Within GGA-PBEsol, infinite-layer CaCuO2 is found to have an atomic volume of 11.5 Å³ per atom.
In6SiSr2 (P-3m1) was studied in r²SCAN, where its atomic volume equals 27.1 Å³ per atom.
Within LDA, C34H30N4S2 (P-1) (at 4 GPa) is found to have an atomic volume of 7.5 Å³ per atom. Experiment gives C34H30N4S2 (P-1) at ambient pressure a volume of 10.35 Å³/atom (293 K, diffraction).
Co4In3Mg (P4/mmm) was studied in PET-OMat-S (machine-learned potential), where its atomic volume equals 14.9 Å³ per atom.
Within PET-MAD-S 1.6 (machine-learned potential), Cd3GaSr4 (Pmm2) is found to have an atomic volume of 34.5 Å³ per atom.
Within r²SCAN+D3(BJ), C2H3AuClN (P21/m) is found to have an atomic volume of 13.7 Å³ per atom.
WZr8 (I4/mmm) (-0.5% biaxial strain in the (001) plane) was studied in PET-MAD-S 1.6 (machine-learned potential), where its atomic volume equals 22.3 Å³ per atom.
CoMoNi2Si4W (C2) (at 8 GPa) was studied in PET-MAD-S 1.6 (machine-learned potential), where its atomic volume equals 13.4 Å³ per atom.
Within HSEsol, Sb2Y (P4/nmm) is found to have an atomic volume of 26.5 Å³ per atom.
Within GGA-PBEsol, ordered InP0.875As0.125 (Fmm2) is found to have an atomic volume of 25.7 Å³ per atom.
CoGeNi3Pt2Si5 (Pmm2) was studied in GGA-PBEsol, where its atomic volume equals 12.6 Å³ per atom.
Mo2N4VZr (P-1) was studied in PET-OMAD-S (machine-learned potential), where its atomic volume equals 10.0 Å³ per atom.
C5H5Br2N (Pca21) (at 6 GPa) was studied in PET-MAD-S 1.6+D3(BJ) (machine-learned potential), where its atomic volume equals 10.3 Å³ per atom. Measurements on C5H5Br2N (Pca21) at ambient pressure find a volume of 13.58 Å³/atom (297 K, diffraction).
Within GGA-PBEsol, Al2B2InPSb4 (Imm2) is found to have an atomic volume of 23.5 Å³ per atom.
Within CHGNet 0.3.0 (machine-learned potential), Ir5Ni3 (I-4m2) (-1.6% biaxial strain in the (001) plane) is found to have an atomic volume of 13.1 Å³ per atom.
Pt2Zr (Immm) was studied in SevenNet-0 (machine-learned potential), where its atomic volume equals 17.7 Å³ per atom.